How well do first-principles methods describe GeS2 (Fdd2)?

Density
- calculated, PBEsol: 2.752 g/cm³
- calculated, PBE: 2.576 g/cm³
- calculated, HSEsol: 2.76 g/cm³
- calculated, HSE06: 2.62 g/cm³
- calculated, r2SCAN: 2.725 g/cm³
- experiment: 2.94 g/cm³ (orthorhombic, single crystal)
- experiment: 3.01 g/cm³ (orthorhombic, 298 K)
- experiment: 2.942 g/cm³ (orthorhombic, 287 K)

Volume
- calculated, MACE-MPA-0 (machine-learned potential): 29.5 Å³/atom
- calculated, PBEsol: 27.5 Å³/atom
- calculated, PET-OMAD-S (machine-learned potential): 27.45 Å³/atom
- calculated, r2SCAN+SOC: 27.79 Å³/atom
- calculated, HSE12s: 28.58 Å³/atom
- calculated, WC: 27.73 Å³/atom
- calculated, r2SCAN: 27.76 Å³/atom
- calculated, HSEsol: 27.47 Å³/atom
- calculated, HSE06: 28.85 Å³/atom
- calculated, GAM: 28.46 Å³/atom
- calculated, PBE: 29.39 Å³/atom
- experiment: 24.82 Å³/atom (diffraction)